Calculated properties

formula & symmetry & system & experiment & theory & remark & result \\
\hline
Sn2Cd2Se3Te & P4/mmm & - & - & PET-OMAD-S (machine-learned potential) & - & volume 25.4 A^3/atom \\
CsCaI2Br & Pmmm & under biaxial strain of +2% in the (001) plane, other dimensions fixed & - & PET-OMat-S (machine-learned potential) & - & strain energy per atom 3.879 meV atom⁻¹; mean in-plane stress σ_∥ (positive = tensile) 0.658 GPa \\
calcium bismuth tantalum oxide (Ca2BiTaO6) & P4/mmm & - & - & r2SCAN meta-GGA & - & volume 14.9 A^3/atom \\
Ni4GeSi3 & Pm & +0.75% shear strain between [100] and [001] & - & DFT (PBE) & - & ⟨d_NN⟩ 2.305 Å; shortest center-to-vertex distance in the Si coordination polyhedron 2.284 Å; longest Si bond length in the first coordination shell 2.748 Å \\
W2Mo2SeTe7 & P3m1 & - & - & GLLB-SC & - & m_e* 0.58 m₀ \\
ordered YSc0.5In1.5N3 & C2 & uniaxial ε_[001] = +2.4%, ε_⊥ = 0 & - & PET-MAD-S 1.6 (machine-learned potential) & - & strain energy per atom 7.216 meV atom⁻¹; σ_uniaxial (tensile > 0) 7.136 GPa \\
Al2O2Se & I4/mmm & - & - & DFT-LDA & - & lowest zone-centre optic mode frequency (negative when imaginary) -94.95 1/cm \\
Gd2Au2GaBi & P-6m2 & - & - & DFT (PBEsol) & - & D_calc 11.98 g/cm^3; ⟨d_NN⟩ 2.851 Å; lattice parameter along the a axis 4.663 Å; c-axis length 7.265 Å; average nearest-neighbor distance at the 13-coordinate Gd site 3.257 Å \\
KBe2BO3F2 & R32 & at 15 GPa & KBe2BO3F2 (R32) at ambient pressure: optical gap 8.45 eV (UV absorption edge) & HSE06@PBE & - & computed minimum vertical band gap 10.74 eV \\
Li-Au-Cd-Sn compound Li4Au2CdSn & R3m & - & - & MACE-MPA-0 (machine-learned potential) & - & second-order elastic constant C44 16.69 GPa \\
D022 Mn3Ga & I4/mmm & - & - & DFT (PBEsol) & - & ΔH_f -0.08 eV atom⁻¹ \\
HfSnS4 & Cmmm & -0.75% uniaxial strain along [100] & - & DFT (PBEsol) & - & electronic density of states near the Fermi level (within about 0.2 eV) 0.080 states/eV per atom; strain energy per atom 0.763 meV atom⁻¹; σ_uniaxial (tensile > 0) -1.327 GPa \\
hexagonal La2O2S & - & biaxial ε_∥ = +0.75%, (0001) plane & unstrained La2O2S (P-3m1): volume 19.70 Å³/atom (diffraction) & RPBE & - & volume 20.8 A^3/atom \\
HfGeTa2O8 & Pmm2 & - & - & r2SCAN+rVV10 & - & volume 11.5 A^3/atom \\
Ag-In compound AgIn4 & I4/mmm & - & - & SevenNet-l3i5 (machine-learned potential) & - & ΔH_f -0.01 eV atom⁻¹ \\
HfGe2NbO8 & C222 & - & - & DFT (PBE) & - & longest O bond length in the first coordination shell 2.132 Å \\
ZrNbO4 & P21 & - & - & TPSS & doubtful: it includes the strain energy of another functional's geometry & ΔH_f -2.99 eV atom⁻¹ \\
RuCoNi & P3m1 & - & - & WC & - & computed VBM–CBM gap 0.00 eV \\
ordered Al0.5Ga1.5O3 & R3 & under biaxial strain of +1.6% in the (10-10) plane, other dimensions fixed & - & DFT (PBEsol) & - & m_e* 0.26 m₀ \\
ordered Ge0.5Si0.5O2 & Cmmm & biaxial ε_∥ = +2%, (001) plane & - & DFT (PBEsol) & - & lattice parameter along the a axis 6.183 Å; b-axis lattice constant 6.251 Å; c-axis length 2.755 Å; D_calc 5.136 g/cm^3; ⟨d_NN⟩ 1.822 Å; shortest center-to-vertex distance in the Si coordination polyhedron 1.794 Å \\
La3Sc3Tl2C2 & P-4m2 & +1.5% biaxial strain in the (001) plane & - & PET-OMat-S (machine-learned potential) & - & volume 24.3 A^3/atom \\
CuAlTi2O6 & R3 & -0.75% biaxial strain in the (0001) plane & - & DFT (PBEsol) & doubtful & m_e* 2.89 m₀ \\
Ti3Co3Ge2Si & P-62m & biaxial ε_∥ = -4.5%, (0001) plane & - & DFT (PBEsol) & - & electronic density of states near the Fermi level (within about 0.2 eV) 0.584 states/eV per atom; largest local magnetic moment (spin contribution) 0.000 Bohr magnetons; mean in-plane stress σ_∥ (positive = tensile) -15.93 GPa \\
niobium ruthenium carbide (NbRuC) & P-62m & - & - & vdW-DF & - & electronic density of states near the Fermi level (within about 0.2 eV) 0.585 states/eV per atom \\
rutile WO2 & P4_2/mnm & - & WO2 (P21/c): formation enthalpy -589.5 kJ/mol (298.15 K) & r2SCAN meta-GGA & doubtful: it includes the strain energy of another functional's geometry & ΔH_f -2.02 eV atom⁻¹ \\
ordered MoS0.5Se1.5 & - & nanosheet, biaxial strain ε_∥ = +0.75% & - & GFN1-xTB (tight binding) & - & m_h* (harmonic average over directions) 1.742 m₀; strain energy per atom 1.090 meV atom⁻¹; average in-plane stress σ_2D (+ tensile, − compressive) 0.713 N/m \\
ordered Mg0.75Zn0.25O & R-3m & - & - & DFT (PBE) & without LO-TO splitting & maximum zone-center phonon frequency (no LO-TO splitting) 634 1/cm \\
indium gallium aluminum nitride (In4GaAlN6) & Cm & uniaxial strain ε = +1% along [001] & - & DFT (PBEsol) & - & lattice parameter along the a axis 12.44 Å; b-axis lattice constant 3.386 Å; c-axis length 8.217 Å; D_calc 6.361 g/cm^3; ⟨d_NN⟩ 2.034 Å; shortest center-to-vertex distance in the N coordination polyhedron 1.922 Å \\
NbMoWTiO8 & Pm & - & - & DFT (PBEsol) & - & ΔH_f -2.41 eV atom⁻¹ \\
Au-Ag-Pb compound Au2AgPb & P-6m2 & at 0.5 GPa & - & DFT (PBE) & - & volume 23.7 A^3/atom \\
lithium aluminum fluoride (LiAlF4) & R-3m & at 2.5 GPa & - & AM05 & - & computed minimum vertical band gap 7.224 eV \\
SnZrSi2O8 & I-4m2 & in the unit cell of SnGeSi2O8 & - & DFT (PBEsol) & - & ⟨d_NN⟩ 1.677 Å; average nearest-neighbor distance at the 4-coordinate Zr site 2.011 Å \\